Computed values

Formula; Symmetry; Theory; Result; measured
KZnSb; #194; HSEsol; formation energy -0.5 eV/atom; -
MnCrSbO6; P42nm; DFT (r2SCAN); "density 5.86 g/cm³; energy above competing phases 6 meV/atom; cohesive energy 4.89 eV/atom"; -
MgTi2B2O2; #166; DFT (PBE); formation energy -1.9 eV/atom; -
LiV3S4; #164; DFT (r2SCAN); theoretical band gap 0.0 eV; -
NaClO4; #88; DFT (r2SCAN); volume 12 Å³/atom; NaClO4 (Cmcm): volume 13.58 Å³/atom (diffraction)
ScPt2Sn2; #164; DFT (r2SCAN); magnetic moment 0.0 μB/atom; -
ordered Ba0.5Ca0.5HfO3; #121; DFT (r2SCAN); formation energy -3.6 eV/atom; -
Ba2ReO4; #139; DFT (r2SCAN); "largest atomic moment 1.21 μB; magnetisation 0.00 T; lead of parallel spins over the best other order -466 meV per magnetic atom"; -
Fe2O3; #36; r2SCAN+U+rVV10; theoretical band gap 3.1 eV; Fe2O3 (hematite (corundum type), R-3c): band gap 2.0 eV (literature experiment)
RbYbLuF6; #107; DFT (PBEsol); energy to lift an f electron into the empty bands, in the Hubbard-I limit 2.6 eV; -
Mo3O7; #119; DFT (PBEsol); "density 5.49 g/cm³; states at Fermi level 0.36 per eV per atom"; -
UVF6; Fm-3m; r2SCANh; "largest atomic moment 2.24 μB; magnetisation 0.38 T; lead of parallel spins over the best other order 2 meV per magnetic atom"; -
Hf6Hg2Se; #189; hybrid DFT (HSE06); theoretical band gap 0.0 eV; -
Bi2NiMnO6; P21/c; r2SCAN+U fit to orders, mean field; mean-field Curie temperature by the fit to orders 216 K; -
HfTa2O4N2; #15; DFT (PBE); formation energy -2.4 eV/atom; -
ordered Ba0.5Sr0.5MoO4; #164; hybrid DFT (HSE06); theoretical band gap 6.1 eV; Ba0.5Sr0.5MoO4 (alloy, I41/a): band gap 4.71 eV (nanostructure, UV-visible absorption)
GaCrS3; #70; DFT (PBE); magnetic moment 0.0 μB/atom; -
Li2PbS3; #36; r2SCAN+rVV10; formation energy -0.8 eV/atom; -
Hg3S2Cl2; #22; DFT (r2SCAN); "density 6.14 g/cm³; energy above competing phases 29 meV/atom; cohesive energy 1.93 eV/atom"; Hg3S2Cl2 (γ (kenhsuite), orthorhombic): density 6.87 g/cm³ (metastable phase, from X-ray cell)
CrPuO6; #84; r2SCAN+U; formation energy -2.2 eV/atom; -
TlInO2F2; #22; DFT (r2SCAN); volume 13 Å³/atom; -
Cs2BaSn6; #164; DFT (r2SCAN); magnetic moment 0.0 μB/atom; -
RbAl(SeO4)2; P-3m1; DD-r2SCANH with spin-orbit coupling; theoretical band gap 8.0 eV; -
Heusler Ni2HfSn; -; DFT (PBE); magnetic moment 0.0 μB/atom; -